When α-zinc phosphide (P42/nmc) (5 GPa) is calculated with HSE06 hybrid DFT, the calculated Eg is 1.2 eV. In experiments on Zn3P2 (P42/nmc) at ambient pressure, the band gap is 1.51 eV (300 K). We ran GW (G0W0@HSE06) on Rb3ClBr2 (P-3m1) and found that its calculated Eg is 7.5 eV.